crystal, space group, case, method, remark, volume [Å³ per atom], measured
wurtzite InP, P63mc, -, vdW-DF-cx, -, 26.1, InP (F-43m): volume = 25.41 Å³/atom (diffraction)
Pt-Mn compound PtMn, P4/mmm, uniaxially strained by +1.6% along [001], hybrid DFT (HSE06), -, 15.3, unstrained PtMn (P4/mmm): volume = 13.79 Å³/atom (diffraction)
Ru-Ni compound Ru2Ni, I4/mmm, -, r2SCAN+SOC, -, 12.6, -
Co2Si2Ge, P-3m1, -, DFT (LDA), -, 12.1, -
stannite Cu2CdSnS4, I-42m, -, BLYP, -, 23.7, -
CoPtSi4, P4/mmm, at 3 GPa, DFT (LDA), -, 13.7, -
Mg-Pd-Ag-Au compound Mg3Pd6Ag2Au, C2/m, -, hybrid DFT (HSE06), -, 16.0, -
Pd-Mn compound PdMn7, Fm-3m, "(001) biaxial strain, ε = -1%", DFT-PBEsol, doubtful, 11.1, -
strontium calcium cadmium selenide (SrCa4CdSe6), C2/m, "(010) biaxial strain, ε = -3.6%", DFT (r2SCAN), -, 25.3, -
Pt-Pd-Zn-Ag compound Pt4Pd4ZnAg, C2/m, -, GAM, -, 16.0, -
Sc2ZrAuCu2Al3, Amm2, -, r2SCAN+SOC, -, 17.2, -
Cu-Sn-Bi compound CuSnBi, F-43m, at 3 gigapascals, CHGNet 0.3.0 (machine-learned potential), -, 23.3, -
titanium aluminum silicide (TiAl2Si), I4/mmm, -, DFT (LDA), -, 14.4, -
Hf-Co-Pt compound HfCo4Pt, F-43m, -, DFT-PBEsol, -, 12.5, -
Cd-Zn-Sn-Bi compound CdZnSn2Bi4, I-4, at 4.5 gigapascals, DFT (r2SCAN), -, 33.2, -
Zr3S4Te2, P-3m1, "(0001) biaxial strain, ε = -1%", r2SCAN+rVV10, -, 25.1, -